Crystal; Symmetry; System; Method; Remark; Result; observed
tetragonal MoNb; I41/amd; (110) surface plane, 6.7 Å film; optB88-vdW; -; calculated bandgap 0.0 eV; -
BaSr; Pm-3m; -; DFT-LDA; -; calculated bandgap 0.0 eV; -
tetragonal Ni4HfAs2; P42/mnm; (001) surface plane, 5.6 Å film; r²SCAN+rVV10; -; work function Φ 4.6 eV; -
Cu; Fm-3m; (001) surface, 19.6 Å film; PET-OMat-S (machine-learned potential); -; E_surf 1.6 J/m2; Cu (Fm-3m): mean surface energy = 1.7 J/m² (solid-vapor)
trigonal ZnCdTe2; P3m1; substitutional arsenic on the tellurium site (As_Te) (next to 3 Cd and 1 Zn), 5.56% As; PBE0; -; "calculated maximum gap around the Fermi energy 1.141 eV; calculated energy gap between occupied and unoccupied states 0.755 eV; total spin moment ms of the cell 1 μ_B; maximum site-projected spin moment 0.142 μ_B"; -
WSSe; R3m; -; PET-OMat-S+D3(BJ) (machine-learned potential); -; average volume per atom 19 Å³ per atom; -
FePdSi4; R-3m; -; r2SCAN meta-GGA; -; "a-axis lattice constant 3.750 Å; unit cell dimension c 20.93 Å"; -
TiAu4; C2/m; Cu substituting for Au, 1 in 24; DFT (PBEsol); -; "a-axis lattice constant 9.088 Å; b-axis lattice constant 3.950 Å; unit cell dimension c 6.442 Å; avg. dopant–NN distance (12 neighbors) 2.813 Å; volume change per atom -0.951 %"; -
tetragonal Li2ClF; P4/mmm; (110) surface plane, 4.8 Å film; SevenNet-l3i5 (machine-learned potential); doubtful: the cells may differ in a second way, such as a distortion that only some of them made, so their differences needn't come from the stated change; E_surf -0.1 J/m2; -
2H-gallium(III) phosphide; -; -; revPBE+D3(BJ); -; calculated bandgap 1.3 eV; GaP (P63mc): band gap = 2.19 eV (nanostructure, film, 10 K, photoluminescence excitation)
Li4CuAgAu2O4; Fmm2; -; SevenNet-0 (machine-learned potential); -; "Hill shear modulus 23.07 GPa; Hill-averaged Young's modulus 61.48 GPa; highest Γ-point phonon frequency of the simulation cell 578.7 cm-1; alloy formation enthalpy from the Fmmm parent compounds Li2AgAuO2 and Li2CuAuO2 11.56 meV atom⁻¹; Poisson's ratio (Voigt–Reuss–Hill average) 0.332; vL (polycrystal) 3.644 km/s"; -
orthorhombic platinum monosilicide; -; (100) surface plane, 11.2 Å film; DFT-LDA; -; work function Φ 5.2 eV; PtSi (Pnma): work function = 5.4 eV (300 K)
3R-molybdenum(IV) selenide; R3m; atomically thin sheet, 3 layers; vdW-DF-C09; -; calculated bandgap 1.0 eV; MoSe2 (R3m): optical gap = 1.54 eV (nanostructure, 1 layer, photoluminescence)
tetragonal Ru2YSi2; I4/mmm; (100) surface plane, 8.3 Å film; SevenNet-l3i5 (machine-learned potential); -; E_surf 2.1 J/m2; -
monoclinic BiNaO2; C2/c; (001) surface plane, 7.2 Å film; revPBE; -; electron affinity (EA) 2.6 eV; -
2H-niobium disulphide; -; atomically thin sheet, 2 layers; PBE+D3(BJ); -; "mean nearest-neighbour (NN) spacing 2.468 Å; thickness d from the bottommost to the topmost atom 9.125 Å; average spacing between adjacent layers 5.989 Å"; -